DFT results

compound & symmetry & case & theory & remark & result & observed \\
\hline
Mg3Zn5O8 & Pm & Pm order with 46% unlike pairs & LDA & - & lattice constant a 7.555 Å; lattice constant b 3.224 Å; lattice constant c 7.555 Å; density 4.781 g/cm³; mean distance to the nearest neighbour 1.948 Å; β of the conventional cell 94.97 ° & - \\
Cs4BiTaF12 & P-3m1 & -1% uniaxial strain along [1-100] & GGA-PBE & - & energy relative to the unstrained cell 0.264 meV/atom; uniaxial stress, positive in tension -0.192 GPa & - \\
monoclinic GaAl₃O₆ & Pm, no. 6 & (001) biaxial strain, ε = +1.6% & HSE06@PBE & - & calculated smallest direct gap 4.850 eV & GaAl3O6 (alloy, R-3c): band gap = 7.88 eV (film, XPS energy-loss onset) \\
monoclinic Pd₂PtCo₃O₆ & C2/m, no. 12 & at 5 GPa & PW91 & - & volume 10 Å³/atom & - \\
tetragonal Be₅S₄Te & I4̄m2, no. 119 & - & PET-MAD-S 1.6 (machine-learned potential) & - & volume 16 Å³/atom & - \\
hexagonal AgTiAl₂ & P6̄m2, no. 187 & keeping the AgCuAl₂ lattice & GGA-PBE & - & resistivity times mean free path, ρλ (in the basal plane) 11.77 10⁻¹⁶ Ω m²; resistivity times mean free path, ρλ (along c) 24.64 10⁻¹⁶ Ω m² & - \\
tetragonal BaCaZr₂O₆ & P4/mmm, no. 123 & at 12 GPa & GGA-PBE & - & change in volume -6.612 % & - \\
tetragonal HfVO₄ & P4/mmm, no. 123 & - & HSE & - & largest spin moment on one atom 1.074 μB & - \\
monoclinic Ta₂Nb₄AsP₅ & Cm, no. 8 & +1% [001] uniaxial strain & GGA-PBE & - & volume 16 Å³/atom & - \\
tetragonal Mn₃Co₃GaGe & P4mm, no. 99 & +2% [001] uniaxial strain & GGA-PBEsol & - & volume 11 Å³/atom & - \\
monoclinic cesium hydrogen sulfate (CsHSO₄) & P2₁/c, no. 14 & -0.8% [100] uniaxial strain & GGA-PBEsol & - & electron effective mass 0.49 m_e & - \\
monoclinic Na₆SnWO₈ & P2, no. 3 & - & PET-MAD-S 1.6 (machine-learned potential) & - & lowest optical phonon at the zone centre (negative if imaginary) 75.17 cm⁻¹ & - \\
monoclinic NaMnF₄ & P2₁/c, no. 14 & (001) biaxial strain, ε = +1% & PET-OMat-S (machine-learned potential) & - & volume 14 Å³/atom & unstrained NaMnF4 (P21/c): volume = 12.78 Å³/atom (diffraction) \\
D023 hafnium trialuminide & - & (110) biaxial strain, ε = +1% & r²SCAN & - & strain normal to the (110) plane -0.329 % & - \\
La2SSe2 & P-6m2 & - & HSE06@PBE & - & calculated band gap 2.0 eV & - \\
Sn2SbS2Cl3 & Cmc21 & - & rev-vdW-DF2 & - & electron effective mass 0.43 m_e & - \\
fct iron platinum & - & - & GGA-PBEsol & - & density of states within about 0.2 eV of the Fermi level 0.642 states/eV per atom; mean Fermi velocity 5.194 10⁵ m/s; spin polarisation near the Fermi level -35.41 %; largest spin moment on one atom 2.837 μB; Drude plasma energy (mean over directions) 6.611 eV; Drude plasma energy (in the basal plane) 6.840 eV & ordered moment = 2.8 μB (for Fe, by neutron diffraction, on a bulk sample) \\
rhombohedral BaSrO₂ & R3̄m, no. 166 & (0001) in-plane biaxial strain of -4.5%, no out-of-plane cell relaxation & PBEsol+D3(BJ) & - & lowest optical phonon at the zone centre (negative if imaginary) 88.93 cm⁻¹; mean electronic relative permittivity 4.269 & - \\
orthorhombic EuRhTl & Pnma, no. 62 & - & PBE+U & - & formation energy -0.3 eV/atom & - \\
monoclinic CSi₉ & Cm, no. 8 & [001] axis strained by -3.6%, remaining dimensions unchanged & GGA-PBE & doubtful & density of states within about 0.2 eV of the Fermi level 0.050 states/eV per atom & - \\
trigonal Ga₄Al₂NAs₅ & P3m1, no. 156 & - & GGA-PBE & - & calculated band gap 0.0 eV & - \\
tetragonal Ca₂TiVO₆ & P4/mmm, no. 123 & - & GGA-PBEsol & - & density of states within about 0.2 eV of the Fermi level 0.255 states/eV per atom; spin polarisation near the Fermi level 32.20 %; largest spin moment on one atom 0.358 μB & - \\
trigonal sodium chromium disulfide (NaCrS₂) & P3̄m1, no. 164 & - & HSEsol & - & calculated band gap 2.3 eV & - \\
cubic Ca₂ZrTiO₆ & Fm3̄m, no. 225 & - & HSE & - & calculated band gap 4.1 eV & - \\